1. Au1 Hf1 [Pm-3m], on the lattice of HfCu: AM05 D(E) averaged from about 0.2 eV below to about 0.2 eV above EF 0.998 states/eV per atom, mean magnitude of the group velocity on the Fermi surface 4.875 10⁵ m/s, elastic constant C12 331.7 GPa
2. fluorite-type niobium dihydride [Fm-3m]: GGA-PBE volume per atom 7.9 Å³/atom; vs measured: volume 7.92 Å³/atom (diffraction)
3. As1 Li1 Rh2 [Fm-3m], at 6 GPa: PET-OMat-S (machine-learned potential) volume per atom 12.6 Å³/atom
4. Co3 Pd1 Te4 [P2/m], -3.6% biaxial strain in the (100) plane: GGA-PBEsol (remark: doubtful) D(E) averaged from about 0.2 eV below to about 0.2 eV above EF 0.929 states/eV per atom
5. C1 Na6 S1 [Pmmm]: GGA-PBE D(E) averaged from about 0.2 eV below to about 0.2 eV above EF 0.302 states/eV per atom
6. Al2 Ni1 [I4/mmm]: EAM (force field) elastic constant C11 48.85 GPa, elastic constant C12 78.65 GPa, elastic constant C13 68.92 GPa, elastic constant C33 141.9 GPa, elastic constant C44 33.42 GPa
7. Mn3 N1 Sn1 [R-3m], +1.6% biaxial strain in the (0001) plane: optB88-vdW D(E) averaged from about 0.4 eV below to about 0.4 eV above EF 0.731 states/eV per atom, maximum site-projected spin moment 2.614 μB; vs measured: unstrained Mn3 N1 Sn1 (Pm-3m): ordered moment 2.5 μB (powder, for Mn, 250 K, neutron diffraction)
8. ordered Cd0.25Hg0.25Zn0.5Se [P3m1], +2% biaxial strain in the (0001) plane: PBE0 calculated band gap Eg 1.55 eV
9. Cr1 N6 Nb3 Ti2 [P3m1], -1% uniaxial strain along [11-20]: GGA-PBEsol volume per atom 9.7 Å³/atom
10. caesium silver indium chloride double perovskite [Fm-3m], +2% uniaxial strain along [111]: GGA-PBEsol cell length a 10.40 Å, crystal density 4.137 g/cm3, mean nearest-neighbor separation 2.771 Å, minimum first-shell distance around Ag 2.667 Å, d_max from Ag to its first coordination shell 2.667 Å, average Poisson strain -0.667 %; vs measured: unstrained Cs2AgInCl6 (cubic double perovskite (elpasolite), Fm-3m): a = 10.47 Å (300 K, powder XRD)
11. rock-salt tin monophosphide [Fm-3m]: GGA-PBE (remark: doubtful) D(E) averaged from about 0.2 eV below to about 0.2 eV above EF 0.329 states/eV per atom
12. In3GaTe2Se2 [P3m1], -4.5% uniaxial strain along [1-100]: PBE+D3(BJ) cell length a 3.998 Å, c 16.97 Å, crystal density 5.683 g/cm3, mean nearest-neighbor separation 2.679 Å, minimum first-shell distance around Ga 2.620 Å, d_max from Ga to its first coordination shell 2.684 Å
13. B20 CoSi [P213], -1% biaxial strain in the (001) plane: GGA-PBE (remark: without LO-TO splitting) maximum zone-center phonon frequency (no LO-TO splitting) 436 cm^-1; vs measured: unstrained CoSi (P213): highest zone-centre phonon 420 cm⁻¹ (single crystal, infrared reflectivity)
14. L12 Ni3Pd [Pm-3m]: r²SCAN magnetization M 0.67 μB per atom; vs measured: Ni0.75Pd0.25 (alloy, Fm-3m): saturation moment per atom 0.59 μB
15. Mg2MnTa2O8 [C2/c]: PBE+U volume per atom 11.8 Å³/atom
16. wurtzite GaP [P63mc]: HSE calculated direct gap Eg,dir 1.986 eV; vs measured: GaP (P63mc): band gap 2.19 eV (nanostructure, film, 10 K, photoluminescence excitation)
17. InGa2AlO6 [Cm], +1.5% biaxial strain in the (010) plane: optB88-vdW calculated direct gap Eg,dir 1.840 eV
18. hcp nickel [P63/mmc]: r²SCAN spin polarization ratio near the Fermi energy -81.21 %, maximum site-projected spin moment 0.745 μB; vs measured: Ni (Fm-3m): ordered moment 0.6 μB (for Ni, reduced to saturation at 0 K)
19. Fe1 Ni2 Pt1 [Pmma]: EAM (force field) polycrystalline shear modulus in the Voigt-Reuss-Hill approximation 53.76 GPa, polycrystalline Young's modulus (Hill) 146.8 GPa, Poisson's ratio νH in the Hill approximation 0.366, polycrystalline longitudinal elastic wave velocity vl 4.400 km s⁻¹, polycrystalline shear wave velocity 2.024 km s⁻¹, Debye temperature from elastic constants 299.5 K
20. β-NiMn: GGA-PBEsol D(E) averaged from about 0.2 eV below to about 0.2 eV above EF 0.749 states/eV per atom, mean magnitude of the group velocity on the Fermi surface 3.576 10⁵ m/s, spin polarization ratio near the Fermi energy -64.96 %, maximum site-projected spin moment 3.340 μB
21. Fe1 Mo1 P1 [Pnma], +1.5% uniaxial strain along [001]: GGA-PBEsol d_max from P to its first coordination shell 2.573 Å, average Poisson strain -0.415 %
22. cubic perovskite lead(II) titanate, at 16 GPa: PET-OMat-S (machine-learned potential) (remark: without LO-TO splitting) maximum zone-center phonon frequency (no LO-TO splitting) 550 cm^-1; vs measured: PbTiO3 (tetragonal perovskite, P4mm) at ambient pressure: highest zone-centre phonon 626.8 cm⁻¹ (ceramic, 300 K, unpolarised Raman)
23. MoSeTe, sheet: GGA-PBE (remark: doubtful) E_vac − E_VBM 5.51 eV
24. In2 N7 Sc5 [C2/m]: PET-OMat-S (machine-learned potential) enthalpy of formation -1.31 eV atom⁻¹